compound	symmetry	system	functional	mean atomic volume [Å3/atom]	experimental value
AlRhW2	Pmm2, orthorhombic	-	PET-OMat-S (machine-learned potential)	15.3	-
InMg3Ni2Sc4	Amm2, orthorhombic	-	MACE-MPA-0 (machine-learned potential)	20.2	-
cesium azide	R-3m, rhombohedral	-	r2SCAN	27.8	-
BaMgSr	F-43m, cubic	-	PET-MAD-S 1.6 (machine-learned potential)	53.5	-
Pb3Se2Sn2Te3	R3m, rhombohedral	[1-100] axis strained uniaxially by -2.4%	PBEsol0	30.1	-
Sn5SSe3Te	R3m	-0.75% uniaxial strain along [0001]	LDA	26.0	-
α-lithia	-	[001] axis strained uniaxially by -0.5%	WC	8.3	unstrained Li2O (Fm-3m): volume 8.23 Å³/atom (diffraction)
CaZnGa	P63/mmc	-	HSEsol	20.9	-
LaPtGe3	I4mm	-	AM05	19.8	-
W2GaC	Cm	-	r2SCAN+SOC	13.0	-
MoTi	Cmmm, orthorhombic	-	SCAN+rVV10	15.7	-
ordered Na0.5Li0.5Cl	Amm2, orthorhombic	-	PBEsol	23.5	-
GeIrW	F-43m, cubic	-	HISS+SOC	16.9	-
Mg2PdSc	F-43m, cubic	-	AM05+SOC	18.5	-
InAl5P4Sb2	P3m1	-	rMS-RPBEl	24.4	-
FeSbV	P63/mmc, hexagonal	-	PBEsol	14.1	-
ordered AuIn0.5Ga0.5Se2	I-4, tetragonal	-	r2SCAN	26.1	-
ordered Cd0.25Zn0.75Se0.5Te0.5	Cm, monoclinic	(001)-plane biaxial strain: +2.4%	Stillinger-Weber (force field)	27.5	-
L10 FeNi	-	[100] axis strained uniaxially by -1.5%	r2SCAN	11.1	unstrained FeNi (P4/mmm): volume 11.49 Å³/atom (diffraction)
Ti5Zn	P-6m2, hexagonal	-	r2SCAN+SOC	16.9	-
Cd2SnSiP4	I-4	-	mBEEF	23.4	-
M'-type lutetium tantalate	-	-	optB88-vdW	12.1	volume 11.92 Å³/atom (diffraction)
In2N3Sc	P3m1, trigonal	-	r2SCAN	15.3	-
HgNa2Se2	I4/mmm, tetragonal	-	r2SCAN+D3(BJ)	28.5	-